According to HSE06, orthorhombic SnLi2TeO6 in Pnn2, #34 has a calculated electronic band gap of 4.2 eV. Experiment gives it a band gap of 4.0 eV.
According to r2SCAN, AlB2 in P6/mmm has an elongation of the equilibrium crystal habit of 1, a flatness of the equilibrium crystal habit of 1.56, a largest {hkl} Wulff area fraction of 44 %, an area-weighted mean surface energy from the Wulff construction of 1.453 J/m^2, a nanoparticle formation energy (size 5 nm) of 0.055 eV atom⁻¹ and a sphericity of the equilibrium crystal shape of 0.92.
At the r2SCAN level, a (001)-oriented tetragonal Mo3W2 surface in I4/mmm, #139 shows a γ_surf of 3.5 J/m^2.
According to HSE06, a neutral O monovacancy (VO) in monoclinic Ag2PbO2 (silver plumbite) in C2/c, #15 (oxygen chemical potential at its upper limit) has an E_form of 2.3 eV.
At the r2SCAN level, orthorhombic TaHfN3 in Pnma, #62 shows a formation energy from the elements of -1.5 eV atom⁻¹.
At the r2SCAN level, a neutral Be monovacancy (VBe) in tetragonal Be4KP3 in P4/mmm, #123 shows a vacancy-induced Δμ_tot of 0.00 μB.
According to PBEsol ΔSCF, scaled to measurement, monoclinic Ga6Sr5O14 in P2_1/c, #14 has an estimated E_abs (Ce³⁺, lowest 4f→5d) of 3.29 eV.
According to HSE06, B2O3 in R-3c has a calculated Eg (direct) of 8.40 eV.
According to r2SCAN+rVV10, Li4Sr3La5O12 in Pm (remark: with most of the surface rearranged) has an elongation of the equilibrium crystal habit of 1.08, a flatness of the equilibrium crystal habit of 1.076, a largest {hkl} Wulff area fraction of 22 %, an area-weighted mean surface energy from the Wulff construction of 0.95 J/m^2, a nanoparticle formation energy (size 5 nm) of -2.972 eV atom⁻¹ and a sphericity of the equilibrium crystal shape of 0.91.
At the a fit to the RPA's screening (on r2SCAN's bands) level, hexagonal Cs2S2O6 (caesium dithionate) in P6_3mc, #186 shows an inverse screening length μ of 1.32 Å⁻¹.
At the r2SCAN+rVV10 level, a (102)-oriented tetragonal GaCd2CuSe4 surface in I-42m, #121 shows a γ_surf of 0.5 J/m^2.
According to PBE0, orthorhombic TiY2O5 in Pnma, #62 has a volume per atom of 13 Å³ per atom.
According to r2SCAN, monoclinic CrLi4O5 in C2/c, #15 has a bulk modulus B of 81 GPa.
At the HSE06 level, monoclinic Pb2SiSe4 in P2_1/c, #14 shows a calculated electronic band gap of 2.2 eV.
At the r2SCAN level, tetragonal Pt5Co4 in I4/mmm, #139 shows a max. atomic moment of 2.19 μB, a μ_0M_s of 0.96 T, an absolute spin polarisation at the Fermi level of 42 % and an E(lowest non-FM order) − E(FM) of 94 meV per magnetic atom.
At the r2SCAN level, monoclinic In3CuBi12O28 in C2, #5 shows a density of 8.80 g/cm3, a formation energy with respect to competing phases of 61 meV atom⁻¹ and an atomization energy per atom of 3.88 eV atom⁻¹.
According to r2SCAN+rVV10, a neutral Ga monovacancy (VGa) in tetragonal Ga3LiAs2Te2 in P-4m2, #115 has a vacancy-induced Δμ_tot of 1 μB.
At the r2SCAN+rVV10 level, a (001)-oriented tetragonal TiHfBa2O6 surface in P4mm, #99 (remark: may be polar) shows a γ_surf of 1.5 J/m^2.
At the r2SCANh level, rhombohedral Ti16Zn15HgO48 in R3, #146 shows a volume per atom of 10 Å³ per atom.
According to r2SCAN+rVV10, hexagonal GaSc2Te in P6_3/mmc, #194 has a shear modulus of 37 GPa and a Young's modulus E of 94 GPa.
According to r2SCAN+rVV10, the (001) surface of RbAu(SeO4)2 in C2/m (against: CdTe) has an IE (semilocal DFT) of 6.19 eV and an E_vac − E_CBM (semilocal DFT) of 4.37 eV.
According to r2SCAN, Sr3(BO3)2 in R-3c has a r2SCAN high-frequency relative permittivity of 2.94.
According to r2SCAN+rVV10, tetragonal Hg4AuI2 in I4/mmm, #139 has a calculated electronic band gap of 0.0 eV.
According to HSE06+D3, chalcopyrite CdGeAs2 in I-42d has a calculated electronic band gap of 0.7 eV. Experiment gives CdGeAs2 (I-42d) a band gap of 0.55 eV (chalcopyrite).
At the r2SCAN+rVV10 level, orthorhombic Sc3YP4 in Cmmm, #65 shows a density of 3.66 g/cm3, an atomization energy per atom of 5.63 eV atom⁻¹ and a DOS at the Fermi level of 0.101 per eV per atom.
At the the study of doping limits (r2SCAN, against HSE06's band edges) level, inverse perovskite Sr3GeO in Pnma, #62 shows an E_CBM − E_pin for n-type doping of -0.37 eV and a p-type pinning level E_pin − E_VBM of -0.70 eV.
At the r2SCAN+rVV10 level, monoclinic LiSi2As3 in Cc, #9 shows a calculated electronic band gap of 0.9 eV.
At the r2SCAN+D4 level, a neutral Te monovacancy (VTe) in rhombohedral BiSb3Te3 in R-3m, #166 shows a vacancy-induced Δμ_tot of 0.00 μB.
At the r2SCAN level, a neutral O monovacancy (VO) in monoclinic CrAlLa2O6 in P2_1/c, #14 (oxygen chemical potential at its upper limit) shows an E_form of 5.5 eV.
According to r2SCAN, ThCr2Si2-type Rh2BaAs2 has a formation energy from the elements of -0.9 eV atom⁻¹.
According to r2SCAN, a (1-20)-oriented triclinic Zn8Ge4Si4BiP15 surface in P1, #1 (remark: may be polar) has a γ_surf of 0.9 J/m^2.
At the r2SCAN level, hexagonal Zr4InN3 in P6_3/mmc, #194 shows an elongation of the equilibrium crystal habit of 1.08, a flatness of the equilibrium crystal habit of 1, a largest {hkl} Wulff area fraction of 45 %, an area-weighted mean surface energy from the Wulff construction of 1.84 J/m^2, a nanoparticle formation energy (size 5 nm) of -1.375 eV atom⁻¹ and a sphericity of the equilibrium crystal shape of 0.94.